{"formula": "orthorhombic MoGeSi(100) surface", "sg": "Pnma, #62", "case": "9.3 Å film", "xc": "GGA-PBE", "remark": "doubtful: it includes the strain energy of another functional's geometry", "surface energy σ [J m⁻²]": 1.99}
{"formula": "orthorhombic Ag₂Se(100) surface", "sg": "Cmcm, #63", "case": "4.5 Å film", "xc": "HSE06@PBE", "calculated band-gap energy [eV]": 2.68, "measured": "bulk Ag2Se (P212121): band gap = 0.2 eV (polycrystal)"}
{"formula": "chalcopyrite GaAgSe₂(110) surface", "sg": "I4̄2d, #122", "case": "4.2 Å film", "xc": "DFT-LDA", "calculated smallest valence-to-conduction band gap at the same k-point [eV]": 2.307, "measured": "bulk GaAgSe2 (chalcopyrite, I-42d): band gap = 1.83 eV (300 K)"}
{"formula": "tetragonal CuAl", "sg": "P4/mmm, #123", "xc": "GGA-PBE", "average DOS within approximately ±0.2 eV of the Fermi level [states/eV per atom]": 0.329, "Fermi velocity averaged over the Fermi surface [10⁵ m/s]": 9.451}